First-principles data

| crystal | space group | system | method | remark | E_vac − E_VBM [eV] | experiment |
|---|---|---|---|---|---|---|
| SrSbBr | Fdd2, No. 43 | (100) surface, 6.2 Å thin film | PBEsol | doubtful: the cells may differ in a second way, such as a distortion that only some of them made, so their differences needn't come from the stated change | 4.20 | - |
| GaInNAs | R3m, No. 160 | (11-20) surface, 3.7 Å thin film | PBE | - | 5.19 | - |
| ordered MoSe1.25S0.25Te0.5 | - | sheet | LDA | doubtful | 5.38 | - |
| rock-salt SrTe | Fm-3m | (110) surface, 11.9 Å film | SCAN | - | 4.20 | - |
| MoW2S5Se | Cm, No. 8 | sheet, 1 ML | PBE | doubtful | 5.79 | - |
| ordered PbS0.5Se0.5 | P4/mmm, No. 123 | (110) surface, 6.0 Å thin film | HSE06@PBE | - | 4.79 | - |
| ordered Ga0.4Al0.6P0.4As0.6 | Imm2, No. 44 | (100) surface, 8.0 Å thin film | PBE | - | 5.35 | - |
| cuprite (red copper oxide) | - | (111) surface, 4.9 Å thin film | HSE03 | - | 5.87 | ionisation energy 5.78 eV ((111) face, 90 K, 6 eV laser photoemission) |
| copper tungsten sulfide (Cu2WS4) | P-42m, No. 111 | sheet, 1 ML | PBE+D3(BJ) | - | 5.66 | - |
| chromium(III) oxide chloride (CrOCl) | - | sheet | LDA | - | 5.67 | - |
| WZ aluminium arsenide | - | (10-10) surface, 13.9 Å thin film | PBEsol | - | 5.36 | AlAs (F-43m): ionisation energy 6 eV |
| ordered InTe0.5Se0.5 | - | sheet | PBE | doubtful | 5.43 | - |
| WSSe | P-3m1, No. 164 | sheet, 4-layer-thick film | r2SCAN | - | 4.67 | - |
| B1 zinc monoxide | - | (001) surface, 10.7 Å thin film | PW91 | - | 5.14 | ZnO (P63mc): ionisation energy 7.82 eV (photoemission threshold) |
| diamond cubic Si | Fd-3m | (111) surface, 18.9 Å film, hydrogen-capped | RPBE | - | 4.73 | - |
| Al2GaAs3 | I-4m2, No. 119 | (100) surface, 6.0 Å thin film | PBEsol | - | 5.27 | - |
| ordered In0.5Ga0.5S | P63mc, No. 186 | sheet, 1 ML | LDA | doubtful | 6.67 | - |
| Mg2ZnO3 | I4/mmm | (001) surface, 19.0 Å film | PBE0@PBE | - | 6.36 | - |
| ordered AlAs0.5P0.5 | P3m1, No. 156 | (11-20) surface, 9.9 Å thin film | PBE | - | 5.56 | - |
| KAgBr2 | P-3m1 | (10-10) surface, 7.3 Å film | PBEsol | - | 5.33 | - |
| zirconium(IV) oxide (ZrO2) | Pca21, No. 29 | (100) surface, 13.3 Å thin film | r2SCAN+rVV10 | - | 7.60 | - |
| half-Heusler BiCoZr | - | (110) surface, 8.8 Å thin film | PBEsol | - | 4.09 | - |
| SnPbSSe | R3m, No. 160 | (11-20) surface, 6.3 Å thin film | vdW-DF-cx | - | 4.24 | - |
| ordered Hf0.5Ti0.5O2 | Pmc21, No. 26 | (110) surface, 3.6 Å thin film | LDA | - | 7.76 | - |
| Hf3S4Se2 | C2/m, No. 12 | sheet, 1 ML | PBE+D3(BJ) | - | 5.87 | - |
| ordered Hg0.5Zn0.5Se0.5Te0.5 | R3m, No. 160 | (11-20) surface, 6.6 Å thin film | PBE | - | 5.32 | - |
| B1 barium monoselenide | - | (001) surface, 16.7 Å thin film | r2SCAN+D3(BJ) | - | 4.41 | BaSe (cubic, Fm-3m): ionisation energy 4.7 eV (298 K, photoelectric threshold) |
| ordered InSe0.5S0.5 | P63mc, No. 186 | sheet, 2-layer-thick film | r2SCAN+D3(BJ) | doubtful | 6.29 | - |
| gallium monosulfide (GaS) | R-3m, No. 166 | sheet, 2-layer-thick film | r2SCAN+rVV10 | - | 6.19 | GaS (P63/mmc): ionisation energy 6.5 eV (ultraviolet photoemission in ultrahigh vacuum) |
| VInC2 | R3m, No. 160 | (11-20) surface, 6.8 Å thin film | PBEsol | - | 4.09 | - |
| ordered PtS0.5Se1.5 | Pm, No. 6 | sheet, 1 ML | rev-vdW-DF2 | doubtful | 5.85 | - |
| SnGeSb2Se2Te3 | Cm | (010) surface, 5.9 Å film | rev-vdW-DF2 | - | 4.57 | - |